## Ba2AgCuTe2F2 (P-4m2)
hybrid DFT (HSE06) results
cell parameter a: 4.494 Å
c lattice constant: 9.626 Å
crystal density: 6.314 g/cm³
mean nearest-neighbor separation: 2.738 Å

## C16H11BrO (P21/c), pressurized to 3 GPa
HSE06+D3 results
cell parameter a: 8.701 Å
unit-cell edge length b: 7.686 Å
c lattice constant: 16.73 Å
crystal density: 1.901 g/cm³
mean nearest-neighbor separation: 1.173 Å
distance from bromine to the closest atom in its first coordination shell: 1.913 Å

## 1T-niobium diselenide
r2SCAN+D3(BJ) results
cell parameter a: 3.480 Å
c lattice constant: 6.232 Å
crystal density: 6.374 g/cm³
mean nearest-neighbor separation: 2.598 Å
distance from niobium to the closest atom in its first coordination shell: 2.598 Å
distance from Nb to its farthest first-shell neighbor: 2.598 Å
experiment: a = 3.53, c = 6.29 Å (CdI2 type, listed with 1050 C); NbSe2 (2H, P63/mmc): density = 6.3 g/cm³

## PH4Br (P4/nmm)
HSE06+D3 results
cell parameter a: 6.004 Å
c lattice constant: 4.354 Å
crystal density: 2.432 g/cm³
mean nearest-neighbor separation: 1.605 Å
experiment: a = 6.042, c = 4.378 Å (tetragonal), density = 2.292 g/cm³ (288 K, buoyancy)

## LaIrGe2 (Cmcm)
DFT (r2SCAN) results
cell parameter a: 4.409 Å
unit-cell edge length b: 17.25 Å
c lattice constant: 4.392 Å
crystal density: 9.470 g/cm³
mean nearest-neighbor separation: 2.646 Å

## stannite Cu2HgGeS4 (I-42m)
hybrid DFT (HSE06) results
cell parameter a: 5.519 Å
c lattice constant: 10.60 Å
crystal density: 5.437 g/cm³
mean nearest-neighbor separation: 2.303 Å
distance from copper to the closest atom in its first coordination shell: 2.329 Å
distance from Cu to its farthest first-shell neighbor: 2.329 Å
experiment: a = 5.487, c = 10.542 Å (diffraction), density = 5.53 g/cm³ (stannite, 300 K, X-ray)

## Mn2Co3Ge (P-3m1), pressurized to 6 GPa
DFT (r2SCAN) results
cell parameter a: 3.979 Å
c lattice constant: 4.892 Å
crystal density: 8.896 g/cm³
mean nearest-neighbor separation: 2.434 Å
mean distance d_avg of the 8 nearest atoms from the Co site: 2.440 Å

## Y2Ir6B (Fm-3m)
DFT (r2SCAN) results
cell parameter a: 8.203 Å
crystal density: 16.15 g/cm³
mean nearest-neighbor separation: 2.295 Å
distance from boron to the closest atom in its first coordination shell: 2.121 Å
distance from B to its farthest first-shell neighbor: 2.121 Å

## MnFe2CoNi (Fmm2)
DFT-PBEsol results
cell parameter a: 2.836 Å
unit-cell edge length b: 3.863 Å
c lattice constant: 19.49 Å
crystal density: 8.841 g/cm³
mean nearest-neighbor separation: 2.396 Å
distance from iron to the closest atom in its first coordination shell: 2.396 Å

## Ba2CoCuN2 (Pmmm)
DFT-PBEsol results
cell parameter a: 3.552 Å
unit-cell edge length b: 3.713 Å
c lattice constant: 8.346 Å
crystal density: 6.413 g/cm³
mean nearest-neighbor separation: 2.133 Å

## post-aragonite calcium carbonate, pressurized to 2 GPa
DFT (r2SCAN) results
cell parameter a: 4.935 Å
unit-cell edge length b: 4.857 Å
c lattice constant: 4.287 Å
crystal density: 3.235 g/cm³
mean nearest-neighbor separation: 1.517 Å
distance from carbon to the closest atom in its first coordination shell: 1.281 Å
experiment: CaCO3 (hexagonal) at ambient pressure: density = 2.71 g/cm³ (single crystal)

## YRhH6 (R-3m)
DFT (r2SCAN) results
cell parameter a: 4.422 Å
c lattice constant: 11.62 Å
crystal density: 5.008 g/cm³
mean nearest-neighbor separation: 1.731 Å

## In3Al2As2Sb3 (Cm)
hybrid DFT (HSE06) results
cell parameter a: 14.55 Å
unit-cell edge length b: 4.385 Å
c lattice constant: 10.77 Å
crystal density: 5.081 g/cm³
mean nearest-neighbor separation: 2.607 Å
cell angle beta (conventional cell): 119.6 deg

## AgBiS (P1), at 4 GPa
DFT-PBEsol results
cell parameter a: 4.264 Å
unit-cell edge length b: 5.572 Å
c lattice constant: 6.154 Å
crystal density: 8.390 g/cm³
mean nearest-neighbor separation: 2.520 Å
distance from silver to the closest atom in its first coordination shell: 2.398 Å

## Au8In2Bi (P-1), (100) biaxial strain, ε = -0.8%
DFT (r2SCAN) results
cell parameter a: 5.347 Å
unit-cell edge length b: 5.674 Å
c lattice constant: 7.953 Å
crystal density: 14.98 g/cm³
mean nearest-neighbor separation: 2.833 Å
distance from gold to the closest atom in its first coordination shell: 2.750 Å

## Pd6MnNiS8 (P2/m), uniaxially strained by +0.5% along [100]
DFT (r2SCAN) results
cell parameter a: 6.418 Å
unit-cell edge length b: 6.601 Å
c lattice constant: 6.513 Å
crystal density: 6.075 g/cm³
mean nearest-neighbor separation: 2.307 Å
distance from nickel to the closest atom in its first coordination shell: 2.208 Å

## Nb3WFe2 (P4/mmm), spin-unpolarized
DFT (r2SCAN) results
cell parameter a: 3.135 Å
c lattice constant: 9.200 Å
crystal density: 10.55 g/cm³
mean nearest-neighbor separation: 2.681 Å

## HgBe4SeTe4 (Cm), at 4.5 GPa
hybrid DFT (HSE06) results
cell parameter a: 20.67 Å
unit-cell edge length b: 3.914 Å
c lattice constant: 5.575 Å
crystal density: 6.303 g/cm³
mean nearest-neighbor separation: 2.355 Å
mean distance d_avg of the 4 nearest atoms from the Be site: 2.360 Å

## Hf4N3 (R-3m), (0001) biaxial strain, ε = +1.5%
DFT (r2SCAN) results
cell parameter a: 3.251 Å
c lattice constant: 30.73 Å
crystal density: 13.38 g/cm³
mean nearest-neighbor separation: 2.260 Å
distance from nitrogen to the closest atom in its first coordination shell: 2.234 Å
distance from N to its farthest first-shell neighbor: 2.300 Å
experiment: unstrained Hf4N3 (ζ, R-3m): a = 3.214, c = 31.12 Å (X-ray powder diffraction)

## Ni2In (Pnma), uniaxially strained by +1.5% along [001]
DFT (r2SCAN) results
cell parameter a: 5.305 Å
unit-cell edge length b: 3.886 Å
c lattice constant: 7.913 Å
crystal density: 9.454 g/cm³
mean nearest-neighbor separation: 2.569 Å
distance from indium to the closest atom in its first coordination shell: 2.548 Å

## Mn4HgO5 (I4/m), ferromagnetic
DFT (r2SCAN) results
cell parameter a: 7.403 Å
c lattice constant: 4.329 Å
crystal density: 7.004 g/cm³
mean nearest-neighbor separation: 2.086 Å

## AgZnGaS3 (Cm), (001) biaxial strain, ε = +1%
hybrid DFT (HSE06) results
cell parameter a: 13.12 Å
unit-cell edge length b: 3.860 Å
c lattice constant: 5.628 Å
crystal density: 4.397 g/cm³
mean nearest-neighbor separation: 2.330 Å
distance from zinc to the closest atom in its first coordination shell: 2.312 Å

## Nb4Mn4Ru4Al3Ga (P-43m)
DFT (r2SCAN) results
cell parameter a: 6.084 Å
crystal density: 8.453 g/cm³
mean nearest-neighbor separation: 2.624 Å

## Fe3Ir8 (C2/m)
DFT-PBEsol results
cell parameter a: 8.401 Å
unit-cell edge length b: 3.755 Å
c lattice constant: 9.607 Å
crystal density: 19.36 g/cm³
mean nearest-neighbor separation: 2.639 Å
cell angle beta (conventional cell): 105.2 deg

## Al2Ga2S5Se (C2), (001) biaxial strain, ε = -1.5%
hybrid DFT (HSE06) results
cell parameter a: 10.53 Å
unit-cell edge length b: 6.021 Å
c lattice constant: 6.679 Å
crystal density: 4.049 g/cm³
mean nearest-neighbor separation: 2.367 Å
distance from selenium to the closest atom in its first coordination shell: 2.483 Å

## MgZnO2 (C2/m)
DFT (r2SCAN) results
cell parameter a: 19.65 Å
unit-cell edge length b: 2.998 Å
c lattice constant: 5.185 Å
crystal density: 5.312 g/cm³
mean nearest-neighbor separation: 2.106 Å
cell angle beta (conventional cell): 95.03 deg

## HfNbSe2Te2 (C2/m), (100) biaxial strain, ε = -0.5%
r2SCAN+rVV10 results
cell parameter a: 14.65 Å
unit-cell edge length b: 3.670 Å
c lattice constant: 6.423 Å
crystal density: 7.241 g/cm³
mean nearest-neighbor separation: 2.692 Å
distance from niobium to the closest atom in its first coordination shell: 2.630 Å

## In2AlGaSe4 (P1), -0.8% biaxial strain in the (010) plane
DFT-PBEsol results
cell parameter a: 6.118 Å
unit-cell edge length b: 6.282 Å
c lattice constant: 6.788 Å
crystal density: 5.222 g/cm³
mean nearest-neighbor separation: 2.563 Å
distance from aluminum to the closest atom in its first coordination shell: 2.404 Å

## BaSbO3 (C2/m)
hybrid DFT (HSE06) results
cell parameter a: 10.36 Å
unit-cell edge length b: 5.978 Å
c lattice constant: 6.002 Å
crystal density: 6.728 g/cm³
mean nearest-neighbor separation: 2.185 Å
cell angle beta (conventional cell): 125.3 deg

## SrZn2Sb2 (P-3m1), uniaxially strained by +2.4% along [1-100]
DFT (r2SCAN) results
cell parameter a: 4.587 Å
c lattice constant: 7.690 Å
crystal density: 5.556 g/cm³
mean nearest-neighbor separation: 2.844 Å
distance from zinc to the closest atom in its first coordination shell: 2.717 Å
distance from Zn to its farthest first-shell neighbor: 2.785 Å
experiment: unstrained SrZn2Sb2 (P-3m1): a = 4.503, c = 7.721 Å (polycrystal)

## PuSi2 (P6/mmm)
DFT-PBEsol results
remark: not the ground state
cell parameter a: 4.049 Å
crystal density: 9.347 g/cm³
mean nearest-neighbor separation: 2.558 Å
experiment: a = 3.884, c = 4.082 Å (β, AlB2 type), density = 9.18 g/cm³ (β, pycnometric)

## LuFeGe2 (Cmcm), (001) biaxial strain, ε = -1.5%
DFT (r2SCAN) results
cell parameter a: 3.990 Å
unit-cell edge length b: 16.55 Å
c lattice constant: 4.125 Å
crystal density: 9.172 g/cm³
mean nearest-neighbor separation: 2.449 Å
distance from lutetium to the closest atom in its first coordination shell: 3.015 Å